HSE06+D3 gives AgGaSe2 (P-4m2) a theoretical direct gap Eg^dir of 1.03 eV, a theoretical band gap including spin-orbit coupling of 0.93 eV, a mass per unit volume of 5.83 g/cm3 and an E_compound − E_competing phases of 33 meV atom⁻¹. As measured, AgGaSe2 (I-42d) has a band gap of 1.8 eV (powder, optical band gap) and a band gap of 1.81 eV (298 K, direct). As measured, AgGaSe2 (chalcopyrite, I-42d) has a density of 5.84 g/cm³ (X-ray).

r²SCAN, from the Fermi surface gives ScAl2 (Cmmm) a directionally averaged Drude plasma energy of 4.17 eV.

hybrid DFT (HSE06) predicts that scheelite-type LaAsO4 has a theoretical energy band gap of 6.35 eV.

a search for surface states (r²SCAN) predicts that Sr3Ga4O9 (P-1) has a theoretical intrusion of empty surface bands into the bulk gap of 0.00 eV, a theoretical energy by which filled surface states extend into the bandgap of 0.28 eV and a theoretical total extent of surface states into the band gap of 0.28 eV.